Simulation summary

Formula & Symmetry & experiment & Theory & Result \\
\hline
calcite lutetium orthoborate & - & linear thermal expansion coefficient = 13 10⁻⁶/K (calcite, along c) & PBEsol, fully quasi-harmonic & mean linear thermal expansion coefficient at 300 K (full QHA, PBEsol) 3.6 ppm/°C \\
La2Ni2In & Pbam & - & r2SCAN & magnetic moment 0.00 μB/atom \\
Sr3HfNb2O9 & C2/c & - & r2SCAN & atomic volume 13.3 Å³ per atom \\
KSbF6 & R-3m & KSbF6 (cubic, Ia-3): density = 3.457 g/cm³ & r2SCAN0 & theoretical smallest direct band-gap energy E$_g$,dir 9.13 eV; density ρ 3.75 g/cc; formation energy with respect to competing phases 6 meV/atom \\
lithium zinc thiophosphate & I4$_1$ & LiZnPS4 (I-4): band gap = 3.38 eV (powder, optical gap) & HSE06 & theoretical electronic band gap 3.01 eV \\
Ag$_4$VO$_4$Cl & I$\bar{4}$ & - & HSE06 & theoretical electronic band gap 2.57 eV \\
potassium technetium thallium hydride KTcTlH$_9$ & P3m1 & - & r2SCAN & formation energy from the elements -0.06 eV atom⁻¹ \\
Ca3AlSb3 & Pnma & - & r2SCAN+rVV10 & formation energy from the elements -1.02 eV atom⁻¹ \\